DFT results

AgCuS (space group Cmcm) by DFT-HSE06 -> calculated band gap 1.2 eV [experiment: AgCuS (room-temperature orthorhombic (beta), Cmc21): band gap 0.9 eV (optical diffuse reflectance)]
ErInTe2 (space group R-3m) by DFT-HSE06 (remark: 4f levels left out) -> calculated band gap 0.4 eV
ScTi3N4 (space group Cmmm) by DFT (LDA) -> calculated band gap 0.0 eV
Sr5Nb4O15 (space group P-3c1) by DD-r2SCANH with spin-orbit coupling -> calculated band gap 5.2 eV [experiment: band gap 4.04 eV (powder, diffuse reflectance onset)]
Cu6Hg3Sb4S12 (space group R3) by DFT-HSE06 -> calculated band gap 1.1 eV
TaNbO4 (space group I41/a) by an optimally tuned hybrid with spin-orbit coupling -> calculated band gap 1.2 eV
Cu8Hg3Ge4OsTe8S8 (space group Imm2) by DFT-r2SCAN -> calculated band gap 0.0 eV
delta-TiH2 by DFT-r2SCAN -> calculated band gap 0.0 eV [experiment: band gap 0 eV (metallic, no gap)]
Bi2(SeO3)2(SeO4) (space group C2/c) by DD-r2SCANH with spin-orbit coupling -> calculated band gap 5.5 eV
Zn3BeSe4 (space group I-42m) by an optimally tuned hybrid with spin-orbit coupling -> calculated band gap 3.5 eV
Ba3ScN3 (space group P63/m) by DFT-HSE06 -> calculated band gap 1.0 eV
monazite-type BiPO4 (space group P21/c) by DFT-HSE06 -> calculated band gap 5.3 eV [experiment: band gap 4.49 eV (powder, diffuse reflectance)]
SrTeO4 (space group Pbcn) by DFT-HSE06 -> calculated band gap 4.4 eV
SrY2O (space group R-3m) by DFT-HSE06 -> calculated band gap 0.0 eV
BiAl2Se4 (space group P4/nnc) by DFT-HSE06 -> calculated band gap 3.0 eV
LiInTeSe (space group I212121) by DFT-HSE06 -> calculated band gap 2.4 eV